Computed values

1. ordered Ba0.5Ca0.5O in R-3m: GGA-PBEsol density 3.574 g/cm³, mean distance to the nearest neighbour 2.233 Å, lattice constant a 4.030 Å, lattice constant c 20.75 Å, mean distance from the Ca site to its 2 nearest neighbours 2.075 Å
2. La2GaInO6 in R-3: MACE-MPA-0 (machine-learned potential) volume 13.2 Å³ per atom
3. ScInAl2N4 in P2/m, +2% biaxial strain in the (001) plane: GGA-PBE longest distance from Al to its first shell of neighbours 2.158 Å, strain normal to the (001) plane -0.702 %
4. Mg2SiO4 in P-3m1: rigid-ion Morse (force field) (remark: without LO-TO splitting) highest zone-center phonon frequency 889 cm⁻¹ [experiment: Mg2SiO4 (Fd-3m): highest zone-centre phonon 834 cm⁻¹ (Raman)]
5. TiMoCu4 in F-43m: PET-OMat-S (machine-learned potential) formation energy 0.13 eV per atom
6. Cd2HgSe3 in P3m1: DFT-LDA (remark: doubtful) elastic constant C44 12.62 GPa, Poisson's ratio (Hill average) 0.382, longitudinal speed of sound in a polycrystal 3.384 km/s, transverse speed of sound in a polycrystal 1.479 km/s, elastic Debye temperature 164.2 K
7. Cu3Au-type Ag3Au: MACE-MPA-0 (machine-learned potential) (remark: without LO-TO splitting) highest zone-center phonon frequency 144 cm⁻¹
8. W3MoSe8 in P-6m2, at 2 GPa: HSE06@PBE computed smallest direct gap 1.984 eV
9. Cu2PbO2 in C2/c: GGA-PBEsol lattice constant a 8.047 Å, lattice constant b 8.153 Å, lattice constant c 5.892 Å, density 8.409 g/cm³, mean distance to the nearest neighbour 1.928 Å, β of the conventional cell 131.5 ° [experiment: a = 8.223, b = 8.289, c = 6.015 Å (diffraction, on the paper's own axes)]
10. In2GaAl3N6 in Cm, +0.75% equibiaxial strain in (001): GGA-PBEsol mean electron effective mass 0.20 electron masses
11. AuAg9In2 in Cmmm: PET-OMat-S (machine-learned potential) volume 18.6 Å³ per atom
12. Ni2Ga3 in P-3m1: DFT-LDA formation energy -0.45 eV per atom
13. ordered Al0.5Ga0.5N in P3m1, uniaxially strained by -0.5% along [1-100]: optB86b-vdW volume 11.0 Å³ per atom
14. NiPt in R-3m, +2% equibiaxial strain in (0001): DFT-LDA net magnetic moment 0.49 μB per atom [experiment: unstrained Ni0.5Pt0.5 (alloy, Fm-3m): saturation moment per atom 0.22 μB (average moment per atom)]
15. GeHf5N8 in Pm: HSE06@PBE computed smallest direct gap 2.461 eV
16. Ca2La in Fd-3m: r2SCAN meta-GGA density 2.740 g/cm³, mean distance to the nearest neighbour 3.815 Å, lattice constant a 10.20 Å, mean distance from the Ca site to its 6 nearest neighbours 3.607 Å
17. W2MoO9 in Cmmm: GGA-PBE bulk modulus 171 GPa
18. Mg2Fe2AuGa7 in C2/c: GGA-PBE largest spin moment on one atom 0.000 μB
19. LiZn in P4/mmm: GGA-PBEsol density of states within about 0.2 eV of the Fermi level 0.310 states/eV per atom, mean Fermi velocity 10.75 10⁵ m/s
20. WSi3O8 in C2, uniaxially strained by +2% along [001]: HSE06@PBE computed smallest direct gap 2.795 eV
21. Zr4Al2CN in P-31m: PET-OMat-S (machine-learned potential) formation energy -0.93 eV per atom
22. MgCd2Zn3Se6 in P31m, uniaxially strained by -1.2% along [1-100]: DFT-LDA volume 23.8 Å³ per atom
23. ordered Sn0.75Ge0.25O2 in C2/m, uniaxial ε_[100] = -4.5%, ε⊥ = 0: GGA-PBE mean distance to the nearest neighbour 1.964 Å, shortest distance from Sn to its first shell of neighbours 2.017 Å, longest distance from Sn to its first shell of neighbours 2.095 Å
24. Hf3Ta3BC5 in Cm, -1.6% equibiaxial strain in (001): r2SCAN meta-GGA computed band gap 0.00 eV